DFT results

r2SCAN meta-GGA gives Hg4Sn2S5Te (P3m1, No. 156) (external pressure of 1 GPa) a density of states within about 0.4 eV of the Fermi energy of 0.232 states/eV per atom.

DFT (PBEsol) gives YAl2InN4 (I-4m2, No. 119) a mean atomic volume of 11.1 Å^3/atom.

BLYP predicts that PtPdNi2 (C2/m) (+2% uniaxial strain along [100], other dimensions held) has a net spin moment of 0.53 μB/atom.

PET-OMat-S (machine-learned potential) predicts that Rb4PtPd (R-3m) has a bulk modulus B0 of 12 GPa.

DFT (PBEsol) gives CdZnO2 (R3m, No. 160) a relative energy vs. the Cm ordering with 61% heteroatomic pairs of 28.20 meV per atom.

GFN1-xTB (tight binding) gives Ga5P4As (R3m, No. 160) a lowest zone-center optical phonon frequency (negative if imaginary) of 44.92 cm^-1.

r2SCAN meta-GGA gives Na11Li3Mn2O9 (P3) a net spin moment of 0.40 μB/atom.

PET-OMAD-S (machine-learned potential) gives zinc-blende CdS an isotropic aggregate VP of 4.114 km/s, a transverse acoustic velocity vT in polycrystalline form of 1.845 km/s and a Debye temperature from elastic constants of 212.7 K. Experiment gives CdS (P63mc) a longitudinal speed of sound of 4.5 km/s (300 K) and a transverse speed of sound of 1.8 km/s (300 K). Experiment gives CdS (wurtzite, P63mc) a Debye temperature of 219 K (0 K).

r2SCAN meta-GGA predicts that Ta3Nb5N8 (P3m1, No. 156) (uniaxial [0001] strain of +1%) has a mean atomic volume of 10.9 Å^3/atom.

DFT (PBEsol) predicts that GaAlSb2 (P3m1, No. 156) (uniaxial [11-20] strain of +1.5%) (remark: doubtful: the gap is so narrow that the bands may be inverted) has a hole effective mass (harmonic mean over directions) of 0.075 mₑ.

HSE06@PBE predicts that cubic PbHfO3 (Pm-3m, No. 221) (external pressure of 6 GPa) has a calculated smallest valence-to-conduction band gap at the same k-point of 3.517 eV. As measured, PbHfO3 (perovskite, Pbam) at ambient pressure has a band gap of 3.4 eV (optical measurement).

DFT-LDA gives In2GaAlAs4 (Pmm2, No. 25) (shear strain of +2.4% between the [100] and [001] directions) an energy relative to the unstrained structure of 1.988 meV per atom and a σ_shear of 1.071 GPa.

RPBE gives cubic SrMnO3 (remark: not the ground state; doubtful) a density of states within about 0.2 eV of the Fermi energy of 0.367 states/eV per atom and a spin polarization ratio near the Fermi energy of 62.73 %.

rev-vdW-DF2 predicts that HfTe2 (P-3m1) (+1.2% uniaxial strain along [0001]) (remark: without LO-TO splitting) has a highest optical phonon frequency at Γ of 172 cm^-1.

HSEsol predicts that Ir3HgN (Pm-3m, No. 221) has a calculated E_gap of 0.00 eV.

DFT (PBE) predicts that In2AlSbAs2 (Imm2, No. 44) has a volumetric mass density of 4.935 g/cm³, an average nearest-neighbor distance of 2.635 Å, a unit cell dimension a of 4.356 Å, a unit-cell parameter b of 4.390 Å, a c of 18.59 Å and a Sb-site bond length averaged over the 4 nearest neighbours of 2.748 Å.